DFT results

formula, symmetry, case, method, remark, result, lab value
Cs2HgGeCl6, Fm-3m, -, DFT-PBEsol, -, elastic stiffness c44 10.77 GPa; Poisson's ratio (Voigt–Reuss–Hill average) 0.334; polycrystalline longitudinal sound velocity 3.373 km s⁻¹; polycrystalline shear wave velocity 1.682 km s⁻¹; θ_D^el 183.3 K, -
MnFe₂Co₃, P4/mmm, "under biaxial strain of +2.4% in the (110) plane, other dimensions fixed", MEAM (force field), -, lowest zone-center optical phonon frequency (negative if imaginary) 129.2 cm-1, -
In₂AlAs₃, P6₃mc, -, DFT-r2SCAN, -, mass density 5.022 g/cc; mean nearest-neighbour distance 2.548 Å; cell parameter a 4.203 Å; c 20.80 Å; average As-site bond length (4 nearest neighbors) 2.584 Å, -
RuB, P-6m2, -, optB88-vdW, -, atomic volume 10.3 Å³ per atom, -
WIr₇, Fm3̄m, -, DFT-r2SCAN, -, room-temperature resistivity 7.3 micro-ohm cm, -
In4Al3As2Sb5, R3m, +1% uniaxial strain along [0001], HISS, -, atomic volume 30.3 Å³ per atom, -
SnGe3Si6, R3m, -, DFT-r2SCAN, without LO-TO splitting, highest optical phonon frequency at Γ 481 cm-1, -
ScNbRuFe, F4̄3m, -, DFT-PBEsol, -, atomic volume 14.8 Å³ per atom, -
TiPd₅Sb, P4/mmm, -, DFT-PBEsol, -, room-temperature resistivity 47.7 micro-ohm cm, -
ordered TaZr₀.₅Ti₀.₅N₂, P3m1, -, DFT-r2SCAN, -, mass density 10.85 g/cc; mean nearest-neighbour distance 2.174 Å; cell parameter a 3.002 Å; c 10.93 Å; average Ta-site bond length (6 nearest neighbors) 2.202 Å, -
TaVSiC₃, P3m1, -, DFT-PBEsol, -, elastic stiffness c33 382.0 GPa; elastic stiffness c44 38.13 GPa; Poisson's ratio (Voigt–Reuss–Hill average) 0.342; polycrystalline longitudinal sound velocity 6.744 km s⁻¹; polycrystalline shear wave velocity 3.307 km s⁻¹; θ_D^el 486.3 K, -
Ba₃Mg₃AsN₂H₃, R3, -, DFT-PBEsol, doubtful, mean clamped-ion dielectric constant 7.977; zero-frequency electronic refractive index (directional average) 2.824, -
ordered LaTe₀.₅S₀.₅, P6₃/mmc, -, WC, -, density of states within about 0.2 eV of the Fermi energy 0.384 states/eV per atom, -
KNa₂BiBr₆, R3, -0.8% (0001) biaxial strain, HISS, without LO-TO splitting, highest optical phonon frequency at Γ 170 cm-1, -
ordered Mg₀.₇₅Cd₀.₂₅O, Imm2, -, DFT-r2SCAN, -, reciprocal of the direction-averaged inverse hole effective mass 2.022 m_e, -
MoZrCrRu, P4mm, -, DFT-HSE06, -, lowest zone-center optical phonon frequency (negative if imaginary) 103.5 cm-1, -
In3Al2P4Sb, R3m, +3% biaxial strain in the (0001) plane, PET-OMAD-S (machine-learned potential), -, total energy per atom referenced to zero strain 16.76 meV per atom; direction-averaged in-plane stress σ_ip (positive for tension) 3.473 GPa, -
Rb₂TlI₃, Immm, -, HISS+SOC, -, theoretical minimum direct energy gap 3.808 eV; Voigt–Reuss–Hill shear modulus 5.58 GPa; VRH Young's modulus 14.48 GPa; Poisson's ratio (Voigt–Reuss–Hill average) 0.298; polycrystalline longitudinal sound velocity 2.112 km s⁻¹; polycrystalline shear wave velocity 1.132 km s⁻¹, -
YCo₂P₂, I4/mmm, -0.8% (100) biaxial strain, DFT-r2SCAN, -, density of states within about 0.2 eV of the Fermi energy 0.313 states/eV per atom; spin polarization around the Fermi energy 4.51 %; maximum local spin moment 0.848 μ_B; total energy per atom referenced to zero strain 1.879 meV per atom; direction-averaged in-plane stress σ_ip (positive for tension) -2.768 GPa, -
ScCu₂Ga₃, P6/mmm, -, PET-OMat-S (machine-learned potential), -, incompressibility 93 GPa, -
B7N6Sb, R3m, -, rSCAN, -, density of states within about 0.4 eV of the Fermi energy 0.057 states/eV per atom, -
CSi4, C2/m, -, DFT (LDA), -, atomic volume 15.3 Å³ per atom, -
Na₂GeMoN₄, I4̄, -, DFT-HSE06, without LO-TO splitting, highest optical phonon frequency at Γ 1009 cm-1, -
wurtzite aluminum phosphide, -, under an applied pressure of 0.5 GPa, PET-MAD-S 1.6 (machine-learned potential), -, atomic volume 20.5 Å³ per atom, -
Si₃CO₈, P1, -, DFT-r2SCAN, doubtful, reciprocal of the direction-averaged inverse hole effective mass 5.422 m_e, -
Pd₅In, P6̄2m, -, optB88-vdW, -, density of states within about 0.2 eV of the Fermi energy 0.823 states/eV per atom, -
HfRuCoSi, F4̄3m, -, HSEsol, -, magnetic moment per atom 0.25 μ_B/atom, -
Ag₃TlTiS₄, P4̄3m, -, DFT-PBEsol, -, Poisson's ratio (Voigt–Reuss–Hill average) 0.420; polycrystalline longitudinal sound velocity 3.188 km s⁻¹; polycrystalline shear wave velocity 1.182 km s⁻¹; θ_D^el 137.4 K, -
Zr₃Mo₂, R3̄m, -, DFT-PBEsol, -, density of states within about 0.2 eV of the Fermi energy 1.026 states/eV per atom; Voigt–Reuss–Hill shear modulus 50.13 GPa; VRH Young's modulus 134.1 GPa; elastic stiffness c11 204.3 GPa; elastic stiffness c12 118.5 GPa; elastic stiffness c13 89.88 GPa, -
rubidium azide (RbN₃), R3̄m, -, G0W0+BSE, -, E_b^exc of the direct-exciton ground state 3.789 eV; lowest bright exciton energy 6.104 eV; refractive index at λ = 589 nm from the Bethe–Salpeter equation 1.515, -
Zr₂N₂Se, P6₃/mmc, -0.5% (0001) biaxial strain, DFT-HSE06, without LO-TO splitting, highest optical phonon frequency at Γ 663 cm-1, -
barium triselenide (BaSe₃), P4̄2₁m, -, DFT-HSE06, -, theoretical energy band gap 1.91 eV, "band gap = 1.6 eV (powder, optical absorption edge)"